Computed values

At the r²SCAN+D3 level, bowieite (Rh2S3) shows a V/N of 15.5 Å³/atom. When it is measured, the volume is 15.54 Å³/atom (diffraction).
At the r²SCANh level, Ce2O3 (P-3m1) shows a calculated band-gap energy of 2.07 eV. In the lab, it shows a band gap of 2.4 eV.
At the revPBE+D3 level, SnP2S6 (R3) shows a V/N of 21.0 Å³/atom.
At the vdW-DF-cx level, BaCuSeF (P4/nmm) shows a calculated lowest direct bandgap of 1.41 eV. Experiment gives it a band gap of 3.0 eV (298 K, bulk sample, undoped).
According to B3LYP, CsNbB2O6 (Pmn2_1) has a calculated band-gap energy of 5.39 eV.
According to revPBE, B1 AgBr has an ε_inf of 5.54. In experiments on it, the electronic permittivity is 4.7 (298 K).
According to PET-OMAD, Reuss's bound at 300 K, on a structure that the potential relaxed and DFT didn't, MgO has an incompressibility of 147 GPa. As measured, it has a bulk modulus of 159.6 GPa (B1 halite (rocksalt), single crystal, single-crystal synchrotron XRD in diamond-anvil cell).
According to r²SCAN0, Cu2ZnSnS4 (I-4) has a calculated lowest direct bandgap of 2.41 eV.
At the OFR2 level, gamma-TiAl shows a ΔHf of -0.43 eV per atom. Experimentally, it has a formation enthalpy of -72.7 kJ/mol, or -0.377 eV per atom.
According to r²SCAN+rVV10, Cr2(SO4)3 (R-3) has a μ_spin(Cr) of 2.40 μB.
According to AM05, alpha-KLuW2O8 has an a of 10.714 Å, a cell length b of 10.299 Å, a cell length c of 7.473 Å and a β angle of 131.04 degrees. In experiments on KLuW2O8 (C2/c), a = 10.576, b = 10.214, c = 7.487 Å (single crystal, single-crystal X-ray diffraction, on the paper's own axes).
At the r²SCAN with independent particles and HSE06's gap, at long wavelengths level, Ba3Sr2Ti5O15 (C2/m) (on the r2SCAN structure) shows a refraction index of 2.28 and a birefringence Δn of 0.00185. Experimentally, Ba0.6Sr0.4TiO3 (alloy, Pm-3m) has a refractive index of 2.2 (film, at 790 nm).
According to evGW0, Tl2TeBr6 (P4/mnc) (based on the r²SCAN-rVV10 crystal structure) has a calculated lowest direct bandgap of 3.61 eV. In experiments on it, the optical gap is 2.06 eV (optical).
At the QSGW with the vertex level, stibnite Sb2S3 (based on the r²SCAN-rVV10 crystal structure) shows a calculated lowest direct bandgap of 2.10 eV. As measured, Sb2S3 (Pnma) has a smallest direct gap of 1.72 eV (single crystal, direct, optical absorption).
At the r2SCAN level, beta-RuP4 shows a V/N of 15.6 Å³/atom. As measured, it has a volume of 15.44 Å³/atom (diffraction).
At the r²SCANh level, filled skutterudite CeFe4P12 (Im-3) shows a ΔHf of -0.51 eV per atom.
According to r²SCANh, MoBr3 (Pmmn) has a calculated lowest direct bandgap of 2.99 eV.
At the rev-vdW-DF2 level, CrB-type PrNi shows a ΔHf of -0.33 eV per atom. When PrNi (Cmcm) is measured, the formation enthalpy is -56.2 kJ/mol (by direct synthesis calorimetry).
According to BEEF-vdW, γ-Ni2SiO4 has an aggregate shear modulus of 86.0 GPa, an E (polycrystalline average) of 224 GPa, a polycrystalline Poisson's ratio ν of 0.301, a C11 of 306 GPa, a C12 of 129 GPa and a C13 of 129 GPa. As measured, Ni2SiO4 (Fd-3m) has a shear modulus of 106 GPa (spinel, single crystal, 298 K), a C11 of 366 GPa (single crystal, 293 K, Brillouin spectroscopy) and a C12 of 155 GPa (spinel, single crystal, 298 K). As measured, Ni2SiO4 (olivine, Pnma) has a Poisson's ratio of 0.29 (single crystal, 298 K, Hill average of single-crystal constants, Brillouin scattering).
At the SCAN level, rock-salt BaS (Fm-3m) shows an aggregate shear modulus of 26.0 GPa, an E (polycrystalline average) of 65.5 GPa, a polycrystalline Poisson's ratio ν of 0.258, a C11 of 101 GPa, a C12 of 17.3 GPa and a C13 of 17.3 GPa.
At the PBE0 level, CdI2-type GeI2 (P-3m1) shows a calculated lowest direct bandgap of 3.62 eV. When it is measured, the band gap is 2.59 eV (optical measurement).
At the HSE06 with spin-orbit coupling level, K3Ta2AsS11 (Cc) (with r2SCAN cell and atomic positions) shows a calculated band-gap energy of 2.76 eV. When K3Ta2AsS11 (Cc) is measured, the optical gap is 2.21 eV (powder, electronic absorption spectroscopy).
According to PBE+D3, orthorhombic LaGaO3 (Pnma) has an incompressibility of 163 GPa. In the lab, LaGaO3 (Pnma) shows a bulk modulus of 172 GPa (isothermal equation of state from diffraction to 2.2 GPa).
At the rVV10 level, rock-salt YbS (Fm-3m) shows a ΔHf of -2.19 eV per atom. In the lab, YbS (Fm-3m) shows a formation enthalpy of -97.9 kcal/mol, or -2.12 eV/atom (298 K).
At the PBE level, Pb2VO2(SeO3)2Cl (P2_1) shows a ΔHf of -1.34 eV per atom.
According to PBEsol, GdRh2 (Fd-3m) has a ΔHf of -0.71 eV per atom. When GdRh2 (Fd-3m) is measured, the formation enthalpy is -196.2 kJ/mol (powder, direct synthesis calorimetry).
At the HSE06 level, Ag2MoO4 (Fd-3m) (remark: the highest of several) shows a wavenumber of the LO mode at the zone centre of 898 cm-1.
At the HSEsol level, monoclinic W18O49 shows a μ_spin(W) of 0.07 μB.
At the RPBE level, La4FeSb2S10 (Pbcm) shows a V/N of 23.5 Å³/atom. Experimentally, it has a volume of 22.43 Å³/atom (293 K, diffraction).
According to optB88-vdW, Ba6BiB3S12 (P2_1/c) has a V/N of 25.6 Å³/atom. In the lab, Ba6BiB3S12 (P21/c) shows a volume of 25.68 Å³/atom (293 K, diffraction).
According to r2SCAN, zinc-blende ZnS (F-43m) has a highest Γ-point phonon frequency including LO-TO splitting of 344 cm-1 and a wavenumber of the LO mode at the zone centre of 344 cm-1. In experiments on it, the zone-centre LO phonon is 352 cm⁻¹ (zincblende, 298 K).
At the HSE06 level, luberoite (Pt5Se4) shows an a of 6.598 Å, a cell length b of 4.623 Å, a cell length c of 11.154 Å and a β angle of 101.85 degrees. When Pt5Se4 (P21/c) is measured, a = 6.584, b = 4.602, c = 11.1 Å (single crystal, X-ray diffraction, on the paper's own axes).